{"formula": "rhombohedral Ba2LaRuO6", "sg": "R-3", "case": "-1.6% uniaxial strain parallel to [1-100]", "measured": "unstrained Ba2LaRuO6 (P-1): ordered moment 1.96 μB (powder, for Ru, neutron diffraction)", "xc": "HSE06 hybrid DFT", "maximum local spin moment [μB]": 2.195, "strain energy [meV per atom]": 0.040, "uniaxial stress (tension positive) [GPa]": -0.392}
{"formula": "HfTiBr6", "sg": "Fm-3m", "xc": "sX-LDA", "remark": "not the ground state", "maximum local spin moment [μB]": 1.673}
{"formula": "rhombohedral Sc3Ag3ReSe8", "sg": "R-3m", "xc": "r2SCAN meta-GGA", "remark": "doubtful", "maximum local spin moment [μB]": 2.135}
{"formula": "orthorhombic AgMnTiS4", "sg": "Imma", "case": "(001) plane strained biaxially by +3%, remaining dimensions unchanged", "xc": "HSE06 hybrid DFT", "maximum local spin moment [μB]": 4.094}
{"formula": "trigonal VInSbF6", "sg": "P3", "case": "uud spin arrangement", "xc": "PBEsol+SOC", "maximum local spin moment [μB]": 2.577, "largest magnitude of the atomic orbital moment μ_L [μB]": 0.056, "E − E(FM start) [meV per V atom]": -0.034}
{"formula": "NiAlCl6", "sg": "C2/m", "case": "+4.5% biaxial strain in the (100) plane, other dimensions held", "xc": "HSEsol", "maximum local spin moment [μB]": 1.012}
{"formula": "hexagonal Cu2VGaO4", "sg": "P-6m2", "case": "using the Cu2AlGaO4 cell parameters", "xc": "HSE06 hybrid DFT", "maximum local spin moment [μB]": 1.834}
{"formula": "tetragonal FeInO4", "sg": "I4_1md", "xc": "DFT (PBEsol)", "maximum local spin moment [μB]": 2.050}
{"formula": "LaMnSbO6", "sg": "P312", "case": "at 6 GPa", "xc": "HISS", "maximum local spin moment [μB]": 2.768}
{"formula": "ZrVS4", "sg": "P-3m1", "xc": "HISS", "maximum local spin moment [μB]": 1.127}
{"formula": "rhombohedral BaReF6", "sg": "R-3m", "xc": "DD-RSH-CAM", "maximum local spin moment [μB]": 2.881}
{"formula": "tetragonal Ba2NiN2", "sg": "I4/mmm", "xc": "r2SCAN+rVV10", "maximum local spin moment [μB]": 1.028}
{"formula": "trigonal BaOsFeO6", "sg": "P312", "xc": "MS-B86bl", "maximum local spin moment [μB]": 1.312}
{"formula": "orthorhombic CoFeBi2O8", "sg": "Cmmm", "xc": "HSE06 hybrid DFT", "maximum local spin moment [μB]": 2.487}
{"formula": "trigonal SrRuFeO6", "sg": "P-31c", "case": "-4.5% (0001) biaxial strain", "xc": "mBEEF", "maximum local spin moment [μB]": 2.374}
{"formula": "orthorhombic ordered CrTeBr0.5I0.5", "sg": "Pmm2", "case": "spins antiparallel between neighbouring (110) planes", "xc": "MS0", "maximum local spin moment [μB]": 3.034}
{"formula": "orthorhombic CsRbMnF5", "sg": "Pmmm", "xc": "CAM-B3LYP", "maximum local spin moment [μB]": 3.737}
{"formula": "tetragonal LuVNO", "sg": "P4/mmm", "case": "+1.5% (001) biaxial strain", "xc": "HSE06 hybrid DFT", "maximum local spin moment [μB]": 2.517, "strain energy [meV per atom]": 7.689, "mean biaxial stress (tension positive) [GPa]": 6.137}
{"formula": "rhombohedral ZnMn2TiO6", "sg": "R3", "xc": "r2SCAN+rVV10", "maximum local spin moment [μB]": 4.122}
{"formula": "orthorhombic Co2PdSiO4", "sg": "Fmm2", "case": "(001) plane strained biaxially by +3%, remaining dimensions unchanged", "xc": "HSE06 hybrid DFT", "maximum local spin moment [μB]": 2.658}
{"formula": "tetragonal Cs2FeBrF6", "sg": "I4/mmm", "xc": "DFT-LDA", "maximum local spin moment [μB]": 4.025}
{"formula": "GdVO4", "sg": "I41/amd", "case": "-2.4% uniaxial strain along [001], other dimensions held", "xc": "HSE06 hybrid DFT", "maximum local spin moment [μB]": 6.841}
{"formula": "rhombohedral K2MnGeF6", "sg": "R-3", "case": "-2% (0001) biaxial strain", "xc": "HSE06 hybrid DFT", "maximum local spin moment [μB]": 4.629, "strain energy [meV per atom]": 4.064, "mean biaxial stress (tension positive) [GPa]": -1.870}
{"formula": "triclinic C20H14MnO10", "sg": "P-1", "xc": "r2SCAN meta-GGA", "maximum local spin moment [μB]": 4.340}
{"formula": "monoclinic CdMnSe2", "sg": "Cm", "xc": "DFT-LDA", "maximum local spin moment [μB]": 4.050}
{"formula": "MnCr2SiSe6", "sg": "R3", "case": "+2% biaxial strain in the (0001) plane", "xc": "r2SCAN meta-GGA", "maximum local spin moment [μB]": 4.431, "strain energy [meV per atom]": 7.171, "mean biaxial stress (tension positive) [GPa]": 2.723}
{"formula": "tetragonal NaMnAsO4", "sg": "I-4", "case": "120° spin spiral", "xc": "DFT (PBEsol)", "maximum local spin moment [μB]": 4.319, "relative total energy (ferromagnetic start = 0) [meV per Mn atom]": -7.477}
{"formula": "orthorhombic FrKMnF5", "sg": "Pmmm", "case": "under +3.6% shear between [001] and [100]", "xc": "DFT (PBEsol)", "maximum local spin moment [μB]": 3.279, "strain energy [meV per atom]": 1.089, "τ [GPa]": 0.495}
{"formula": "CaSb2RuO6", "sg": "R3", "case": "-1.5% uniaxial strain along [0001]", "xc": "HSE06 hybrid DFT", "maximum local spin moment [μB]": 1.341}
{"formula": "rhombohedral CdFe3O4", "sg": "R-3m", "xc": "LDA+U", "maximum local spin moment [μB]": 3.236}
{"formula": "beta-oxygen", "sg": "R-3m", "case": "(0001) plane strained biaxially by +2%, remaining dimensions unchanged", "xc": "HSE06+D3", "maximum local spin moment [μB]": 0.831, "strain energy [meV per atom]": -1.241, "mean biaxial stress (tension positive) [GPa]": 0.153}
{"formula": "monoclinic NaMnHf2F11", "sg": "C2/m", "xc": "r2SCAN meta-GGA", "maximum local spin moment [μB]": 4.650}